Simulation summary

[PBE] TiZrBa2O6 (Fm-3m), neutral barium self-interstitial (Ba_i), periodic cell with 30 atoms: calculated largest eigenvalue gap in the neighborhood of the Fermi level = 0.298 eV, calculated E_LUMO − E_HOMO = 0.000 eV [experiment: undoped TiZrBa2O6 (alloy, Pm-3m): band gap 3.3 eV (diffuse reflectance)]
[HSE06@PBE] InBi2SbTe6, tellurium-site sulfur (STe) (site 2 of 6) in a sheet, 1 in every 12 substituted: calculated largest eigenvalue gap in the neighborhood of the Fermi level = 0.729 eV, calculated E_LUMO − E_HOMO = 0.729 eV
[WC] zinc silicate (I-42d): calculated largest eigenvalue gap in the neighborhood of the Fermi level = 2.906 eV, calculated E_LUMO − E_HOMO = 2.906 eV [experiment: Zn2SiO4 (willemite, R-3): band gap 5.4 eV]
[PBE0@PBE] Mg2GeSiN4 (Pc), silicon-site bismuth (BiSi), 1 in every 4 substituted: calculated largest eigenvalue gap in the neighborhood of the Fermi level = 1.785 eV, calculated E_LUMO − E_HOMO = 1.623 eV, net μ_spin per cell = 0.999 μB, maximum atom-resolved spin moment = 0.114 μB
[PBE] Al2BAs3 (P3m1), arsenic-site selenium (SeAs) (next to 1 B), 1 in every 12 substituted: calculated largest eigenvalue gap in the neighborhood of the Fermi level = 0.526 eV, calculated E_LUMO − E_HOMO = 0.000 eV
[PBE] ordered CdS0.5Se0.5 (P3m1), cadmium-site antimony (SbCd) (next to 3 S and 1 Se), 25% Sb substitution: calculated largest eigenvalue gap in the neighborhood of the Fermi level = 0.239 eV, calculated E_LUMO − E_HOMO = 0.000 eV
[HSE06@PBE] CaFCl (Pmmn), under +1.2% of biaxial strain in the (100) plane: calculated largest eigenvalue gap in the neighborhood of the Fermi level = 7.398 eV, calculated E_LUMO − E_HOMO = 7.398 eV
[r2SCAN] GeSi2 (Imm2) (remark: doubtful: the k-points may have missed a band edge, or a crossing of bands): calculated largest eigenvalue gap in the neighborhood of the Fermi level = 0.829 eV, calculated E_LUMO − E_HOMO = 0.829 eV